Calculations on rhombohedral Al5N2AsSb2 [No. 160] with optB88-vdW yield a N(E) within ~0.2 eV of EF of 0.241 states/eV per atom.

Calculations on rhombohedral ZnIr2Ba2 [No. 166] with r2SCAN+rVV10 yield a N(E) within ~0.2 eV of EF of 0.649 states/eV per atom.

When SrO (Fm-3m) is measured, the volume is 17.18 Å³/atom (diffraction). Calculations on zinc-blende SrO [F-43m] with DFT-r2SCAN yield a V/N of 21.8 Å³ per atom.

Calculations on triclinic CaBO3 [No. 1] with LAK yield an electron effective mass of 1.04 mₑ.

With DFT-r2SCAN, we obtain for hexagonal AgAu5 [No. 189] (under +2.25% shear between [0001] and [11-20]) a minimum optical phonon frequency ω_min at the Γ point (imaginary modes negative) of 41.23 cm-1.

Measurements on IrPS (pyrite type) find a density of 9.4 g/cm³ (298 K, X-ray density). With DFT-r2SCAN, we obtain for cubic IrPS [No. 198] a calculated density of 9.312 g cm⁻³, an average nearest-neighbor distance of 2.232 angstrom, a lattice parameter a of 5.668 angstrom and an average distance from the P site to its 4 nearest neighbors of 2.302 angstrom.

Calculations on KMgZnBO3Br2 [R3] with DFT-PBEsol yield an ω_max(Γ) of the simulation cell of 1254 cm-1 and a ΔH_mix relative to KZn2BO3Br2 (R32) and KMg2BO3Br2 (R32) of -2.076 meV/atom.

With DFT-HSE06, we obtain for orthorhombic AgPdZr4 [No. 65] a N(E) within ~0.2 eV of EF of 0.338 states/eV per atom, a GH of 52.47 GPa, a Hill Young's modulus EH of 137.1 GPa, a Hill-averaged Poisson ratio of 0.306, a polycrystalline longitudinal sound velocity of 4.920 km/s and a polycrystalline transverse sound velocity of 2.602 km/s.

In experiments on unstrained HfSiO4 (I41/amd), the volume is 10.73 Å³/atom (diffraction). Calculations on zircon-type HfSiO4 ([110] axis strained uniaxially by -2%) with DFT-r2SCAN yield a V/N of 10.7 Å³ per atom.

As measured, CrSi2 (P6222) at ambient pressure has a band gap of 0.3 eV (300 K). Calculations on C40 CrSi2 [No. 180] (pressure: 15 GPa) with GW (G0W0@r2SCAN) yield a theoretical bandgap of 0.58 eV.

Calculations on orthorhombic Bi2Mg4AsPO12 [No. 38] with SOGGA yield a theoretical min. direct gap of 3.507 eV.

With PET-OMat-S (machine-learned potential), we obtain for Ga5AlP4As2 [Pmm2] an average κL at 300 K of 23.68 W/(m·K) and an orientation-averaged phonon thermal conductivity at 300 K for isotopically pure material of 24.06 W/(m·K).

Calculations on trigonal Ga2InN2As [No. 156] with SevenNet-l3i5 (machine-learned potential) yield an elastic stiffness constant C44 of 28.47 GPa, a Hill-averaged Poisson ratio of 0.339, a HV (empirical estimate) of 4.967 GPa, a polycrystalline longitudinal sound velocity of 4.780 km/s, a polycrystalline transverse sound velocity of 2.361 km/s and a Debye characteristic temperature from elastic data of 308.4 K.

Calculations on KAuO2 [C2/m] with DFT-PBEsol yield a minimum optical phonon frequency ω_min at the Γ point (imaginary modes negative) of 91.91 cm-1, a relative permittivity εr (electronic contribution, averaged over directions) of 4.205 and a direction-averaged n(0) of 2.051.

With vdW-DF2, we obtain for trigonal Al2Mg2Te4Se [No. 164] ([1-100] axis strained uniaxially by +1%) a V/N of 31.5 Å³ per atom.

Calculations on orthorhombic ordered Na0.75Li0.25Cl [No. 44] with DFT-HSE06 yield a hole effective mass (harmonic mean over directions) of 1.352 mₑ, a GH of 6.13 GPa, a Hill Young's modulus EH of 16.76 GPa, an ω_max(Γ) of the simulation cell of 291.5 cm-1, a ΔH_mix relative to LiCl (P63/mmc) and NaCl (P63/mmc) of 18.86 meV/atom and a Hill-averaged Poisson ratio of 0.366.

Calculations on monoclinic Hf2ZrO6 [No. 8] with DFT-PBEsol yield an electron effective mass of 2.12 mₑ.

With r2SCAN+D4, we obtain for trigonal ordered InP0.875As0.125 [No. 156] a theoretical bandgap of 0.88 eV.

Calculations on AlSnGe2C3N [Pm] with DFT-r2SCAN yield a theoretical bandgap of 1.56 eV.

With SevenNet-l3i5 (machine-learned potential), we obtain for orthorhombic Pt2RuIrO8 [No. 71] a V/N of 11.2 Å³ per atom.

Calculations on orthorhombic ordered Ge0.75Si0.25 [No. 51] with DFT (LDA) yield a minimum optical phonon frequency ω_min at the Γ point (imaginary modes negative) of 73.41 cm-1.

In experiments on unstrained PbO (P4/nmm), the smallest direct gap is 2.84 eV (300 K, optical absorption). With HISS, we obtain for tetragonal PbO [No. 87] (under +2.4% shear between [100] and [001]) a theoretical min. direct gap of 2.711 eV.

Calculations on rhombohedral Zn7S4Se3 [No. 160] with B3LYP yield a theoretical min. direct gap of 2.854 eV.

With DFT-r2SCAN, we obtain for TiAu2 [I4/mmm] (-2.4% biaxial strain in the (100) plane) a minimum optical phonon frequency ω_min at the Γ point (imaginary modes negative) of 112.1 cm-1.

Calculations on NiAs-type ScTe [P63/mmc] (-2% biaxial strain in the (11-20) plane) with OFR2 (remark: doubtful) yield a mean Fermi velocity ⟨vF⟩ of 2.990 10⁵ m/s.

With DFT-PBEsol, we obtain for trigonal VTi3C2P2 [No. 156] a N(E) within ~0.2 eV of EF of 0.512 states/eV per atom, a GH of 121.3 GPa, a Hill Young's modulus EH of 305.3 GPa, an elastic stiffness constant C11 of 304.3 GPa, an elastic stiffness constant C12 of 148.3 GPa and an elastic stiffness constant C13 of 154.0 GPa.

Calculations on WPtCu [P4/nmm] (+2% biaxial strain in the (110) plane, other dimensions held) with HISS+SOC yield a N(E) within ~0.2 eV of EF of 0.303 states/eV per atom, a strain-induced change in total energy of 15.69 meV/atom and an average in-plane stress (tensile positive) of 8.435 GPa.

With DFT-HSE06, we obtain for orthorhombic MnW3 [No. 65] (remark: doubtful) a minimum optical phonon frequency ω_min at the Γ point (imaginary modes negative) of 79.46 cm-1.

With DFT-r2SCAN, we obtain for ZrTiAg2Cu2In2 [P-4m2] a calculated density of 8.589 g cm⁻³, an average nearest-neighbor distance of 2.794 angstrom, a lattice parameter a of 4.575 angstrom, a cell length c of 6.572 angstrom and an average distance from the Ag site to its 14 nearest neighbors of 3.004 angstrom.

Calculations on tetragonal CoHf3 [No. 123] with DFT-PBEsol yield a minimum optical phonon frequency ω_min at the Γ point (imaginary modes negative) of 72.28 cm-1.

With DFT-PBEsol, we obtain for rhombohedral TlRbI2 [No. 160] an elastic stiffness constant C13 of 11.85 GPa, an elastic stiffness constant C33 of 23.61 GPa, an elastic stiffness constant C44 of 10.13 GPa, a Hill-averaged Poisson ratio of 0.328, a polycrystalline longitudinal sound velocity of 2.053 km/s and a polycrystalline transverse sound velocity of 1.038 km/s.

With r2SCAN+SOC, we obtain for rhombohedral Y3Sc4N7 [No. 160] (remark: doubtful: it includes the strain energy of another functional's geometry) an E_f of -2.04 eV atom⁻¹.